Crystal	Symmetry	Case	Functional	Remark	Atomic volume [Å³ per atom]	observed
AlCu	Pmmn	+3.6% (010) biaxial strain	PET-MAD-S 1.6 (machine-learned potential)	-	13.5	unstrained AlCu (C2/m): volume 14.03 Å³/atom (diffraction)
Cu2Cd2N	P4/mmm	-	PBE	-	16.2	-
CaZn2Cu3	Cmmm	-3% uniaxial strain along [100]	PW91	-	16.0	-
InBiS2	P3m1	at 3 GPa	LDA	doubtful	27.5	-
NiAs-type chromium antimonide	-	magnetic moments reversed on every other (10-10) plane	PBEsol	-	19.4	CrSb (P63/mmc): volume 19.88 Å³/atom (diffraction)
ZrTa2N3	C2/m	-	PBE	-	11.2	-
NiFe	R-3m	-1% uniaxial strain along [11-20]	PBEsol	-	10.7	unstrained NiFe (P4/mmm): volume 11.49 Å³/atom (diffraction)
MoGeSi	I4mm	+2.4% (001) biaxial strain	PBEsol	-	14.6	-
Fe6Co6PtNi	P4mm	+1.5% uniaxial strain parallel to [100]	PBE	-	11.8	-
CuGaO2	R3m	+1% uniaxial strain along [1-100]	PBEsol	-	11.9	unstrained CuGaO2 (R-3m): volume 11.32 Å³/atom (diffraction)
Ca2Mn2O5	Pbam	-	MACE-MPA-0 (machine-learned potential)	not the ground state	12.2	-
CaSn2ZnSe4	P4mm	at 1 GPa	rev-vdW-DF2	-	25.2	-
B2 nickel monoaluminide	-	-	PBEsol	-	11.7	volume 11.96 Å³/atom (diffraction)
B2NP	P-6m2	-	r2SCAN+rVV10	-	13.2	-
Sr2HfZrO6	P2_1/c	+2.4% (001) biaxial strain	MACE-MPA-0 (machine-learned potential)	-	14.5	-
layered perovskite Sr2MoO4	-	+1.5% (001) biaxial strain	PET-OMAD-S (machine-learned potential)	-	14.0	-